Computed values

Compound; Space group; System; Functional; Remark; Result; measured
CaSbS3; No. 148; -; HLE17; -; computed smallest direct gap 1.951 eV; -
hafnium triselenide; No. 63; -0.5% biaxial strain in the (010) plane; HSE03; -; computed smallest direct gap 1.014 eV; -
C4H5N3O5; No. 2; at 2 GPa; rVV10; -; computed smallest direct gap 2.386 eV; -
BaLaBS4; C2/m; -; HSE06; -; computed smallest direct gap 2.992 eV; -
ordered Si0.5Ge0.375Sn0.125; No. 38; at 1 GPa; HSE06; -; computed smallest direct gap 0.719 eV; -
B2PAs; No. 156; +2.4% biaxial strain in the (0001) plane, other dimensions held; PBEsol; -; computed smallest direct gap 1.964 eV; -
SiO2; P6322; -1% uniaxial strain along [1-100]; r2SCAN; -; computed smallest direct gap 6.233 eV; unstrained SiO2 (P42/mnm): optical gap 8.75 eV (single crystal, 290 K, optical absorption threshold)
Ge; P43212; +3% biaxial strain in the (100) plane, other dimensions held; revPBE0; -; "computed smallest direct gap 1.331 eV; median energy of the optical transitions 3.308 eV"; -
mercuric cyanamide; No. 14; -1% biaxial strain in the (001) plane; HSE06; -; "computed smallest direct gap 3.279 eV; median energy of the optical transitions 7.726 eV"; -
ScAgHfSe4; No. 74; -; PBEsol; doubtful: the gap is so narrow that the bands may be crossed or inverted; computed smallest direct gap 0.117 eV; -
ordered Hf0.75Zr0.25S2; No. 166; -; HSE06+D3(BJ); -; computed smallest direct gap 1.649 eV; -
ordered AlSb0.5P0.5; No. 122; at 2 GPa; HSE06; -; "computed smallest direct gap 1.353 eV; median energy of the optical transitions 5.077 eV"; -